First-principles data

formula  space group  case  theory  remark  result  observed
LiVO2  R-3m  uniaxially strained by -2% along [0001]  revPBE  -  density of states within about 0.2 eV of the Fermi energy 0.524 states/eV per atom; Fermi velocity averaged over the Fermi surface 2.832 10⁵ m/s  -
MgZnO2  P3m1  +2% biaxial strain in the (0001) plane  GGA-PBE  without LO-TO splitting  highest Γ-point phonon frequency 501 1/cm  -
YInN2  P3m1  -  PET-OMAD-S (machine-learned potential)  -  lowest optical phonon frequency at Γ (imaginary shown as negative) 100.3 1/cm  -
body-centered cubic Nb  -  -  GGA-PBE  -  density of states within about 0.2 eV of the Fermi energy 1.481 states/eV per atom; Fermi velocity averaged over the Fermi surface 5.730 10⁵ m/s  -
KNiBO3  P212121  -  PBE+U  -  largest on-site spin moment 1.770 Bohr magnetons  -
α-quartz SiO2  -  uniaxially strained by +1% along [0001]  GGA-PBE  -  mean atomic volume 14 Å^3/atom  unstrained SiO2 (P3221): volume = 12.55 Å³/atom (diffraction)
HfZr2TiO8  Cmm2  -1.5% biaxial strain parallel to (001)  HSE  -  calculated band-gap energy 4.3 eV  -
MnCo7  P4/mmm  +2.4% biaxial strain parallel to (001)  PET-OMat-S (machine-learned potential)  -  strain-induced change in total energy 6.650 meV per atom; mean in-plane normal stress in the tension-positive convention 3.698 GPa  -
TlI  Fm-3m  -0.5% biaxial strain parallel to (001)  GGA-PBE  without LO-TO splitting  highest Γ-point phonon frequency 44 1/cm  unstrained TlI (CsCl type, Pm-3m): zone-centre TO phonon = 52 cm⁻¹
rutile VO2  -  uniaxially strained by -1% along [100]  PET-OMat-S (machine-learned potential)  -  strain-induced change in total energy 0.533 meV per atom; uniaxial stress (tension positive) -1.729 GPa  -
W2Hf2S7Se  Pm  lattice fixed to that of W2Mo2S7Se  r2SCAN+D3(BJ)  -  density of states within about 0.4 eV of the Fermi energy 0.421 states/eV per atom  -
Ba2SrTi3O9  Amm2  -  GGA-PBEsol  -  longest O–X distance (X = first-shell neighbor) 2.114 Å  -